DFT results

DFT (PBEsol) gives the (100) surface of Ga3As2Sb in Imm2 (8.3 Å film) a computed band gap E_g of 0.82 eV.

DFT (PBE) predicts that the cubic intermetallic PdZnAl (110) surface in F-43m, #216 (film thickness 4.1 Å) has a computed band gap E_g of 0.00 eV.

GLLB-SC predicts that the zincblende CuCl (110) surface (film thickness 13.1 Å) has a computed band gap E_g of 2.73 eV. Experiment gives bulk CuCl (F-43m) a band gap of 3.4 eV (4 K).

DFT (PBEsol) gives orthorhombic cobalt nickel ruthenium silicide (Co2NiRuSi8) in Pmm2, #25 a computed band gap E_g of 0.00 eV.

DFT (PBEsol) predicts that monoclinic Sn4S5TeSe2 in Cm, #8 (remark: doubtful: the gap is so narrow that the bands may be crossed or inverted) has a computed band gap E_g of 0.08 eV.

DFT (PBEsol) predicts that rhombohedral TiNbCN in R3m, #160 has a computed band gap E_g of 0.00 eV.

PBE0@PBE predicts that the (100) surface of SiO2 in P21 (13.0 Å film) has a computed band gap E_g of 4.75 eV. In experiments on bulk SiO2 (quartz, P3121), the band gap is 9.0 eV (approximate).

r2SCAN meta-GGA predicts that the orthorhombic Ag2GeO3 (100) surface in Pmmn, #59 (film thickness 6.1 Å) has a computed band gap E_g of 0.52 eV. When bulk Ag2GeO3 (phase not stated) is measured, the band gap is 1.8 eV.

AM05 predicts that a (10-11)-oriented surface of rhombohedral barium nitride (Ba2N) in R-3m, #166 (film thickness 6.7 Å) has a computed band gap E_g of 0.00 eV. In the lab, bulk Ba2N (R-3m) shows a band gap of 0 eV (metallic, no gap).

r2SCAN meta-GGA predicts that an atomically thin sheet of CdI2-type FeI2 (1L nanosheet) (remark: not the ground state) has a computed band gap E_g of 0.00 eV.

PBE0@PBE gives rhombohedral calcium lead telluride (CaPbTe2) in R-3m, #166 a computed band gap E_g of 2.57 eV.

DFT (PBEsol) predicts that the monoclinic HfZrCN (010) surface in P2_1/m, #11 (film thickness 6.5 Å) has a computed band gap E_g of 0.00 eV.

HSE06@PBE gives the trigonal Mg3SSe2 (11-20) surface in P3m1, #156 (film thickness 8.3 Å) a computed band gap E_g of 3.76 eV.

LAK gives rhombohedral ordered KBa1.5Ca1.5 in R3m, #160 a computed band gap E_g of 0.00 eV.

rSCAN predicts that cubic barium tantalum tin oxide (Ba2TaSnO6) in Fm-3m, #225 has a computed band gap E_g of 0.00 eV.

revPBE gives hexagonal intermetallic WCu5 in P6_322, #182 a computed band gap E_g of 0.00 eV.